DFT results

Calculations on MoWO6 (P1) with HSE06 hybrid DFT yield a calculated VBM–CBM gap of 2.8 eV.
Calculations on a (010)-oriented La4N2O3 surface (C2/m, no. 12) (film 7.3 angstroms in thickness) with DFT (PBEsol) yield a calculated VBM–CBM gap of 1.4 eV.
With r²SCAN-L, we obtain for a (111) slab of TiAl3 (titanium trialuminide) (roughly 9 angstroms thick) a calculated VBM–CBM gap of 0.0 eV.
Calculations on SrLiCuO2 (P-4m2, no. 115) with GW (G₀W₀@r²SCAN) yield a calculated VBM–CBM gap of 2.9 eV.
With HSE06 hybrid DFT, we obtain for CsCoF3 (P6_3/mmc, no. 194) (remark: doubtful: the run may have ended in a false, metastable or unconverged electronic or spin state) a calculated VBM–CBM gap of 3.8 eV.
Experimentally, bulk KBiS2 (R-3m) has a band gap of 1.55 eV (powder, diffuse reflectance). With r2SCAN meta-GGA, we obtain for a (10-10)-oriented surface of KBiS2 (potassium bismuth sulfide) (P-3m1, no. 164) (film 3.5 angstroms in thickness) a calculated VBM–CBM gap of 0.0 eV.
Calculations on Hf5ZrC3O2 (P1, no. 1) with HSE06 hybrid DFT yield a calculated VBM–CBM gap of 0.0 eV.
With r²SCAN+rVV10, we obtain for MgSn2O3 (Pmmn, no. 59) a calculated VBM–CBM gap of 1.2 eV.
Calculations on a (010)-oriented AuAg5Zn6 surface (Cmmm, no. 65) (film 6.6 angstroms in thickness) with HSE06 hybrid DFT yield a calculated VBM–CBM gap of 0.0 eV.
Calculations on a (11-20)-oriented NiAuSn6 surface (R-3, no. 148) (film 12.7 angstroms in thickness) with HSE06 hybrid DFT yield a calculated VBM–CBM gap of 0.0 eV.
With HISS, we obtain for FeCuSb2Te2 (Pmc21) (remark: not the ground state; doubtful) a calculated VBM–CBM gap of 0.5 eV.
Calculations on Zr3Ti2S10 (C2/m, no. 12) with HISS yield a calculated VBM–CBM gap of 1.6 eV.
Calculations on a (11-20)-oriented BaRhZn2 surface (R3m, no. 160) (film 8.7 angstroms in thickness) with HSE06 hybrid DFT yield a calculated VBM–CBM gap of 0.0 eV.
With HSE06 hybrid DFT, we obtain for a (100)-oriented ScPdCu surface (Cmcm, no. 63) (film 4.2 angstroms in thickness) a calculated VBM–CBM gap of 0.0 eV.
Calculations on a (11-20)-oriented TiCoAl2 surface (R-3m, no. 166) (film 4.1 angstroms in thickness) with DFT (PBEsol) yield a calculated VBM–CBM gap of 0.0 eV.
Calculations on Tl2SnF2Br2Cl2 (C2/m, no. 12) with HSE06 hybrid DFT yield a calculated VBM–CBM gap of 3.4 eV.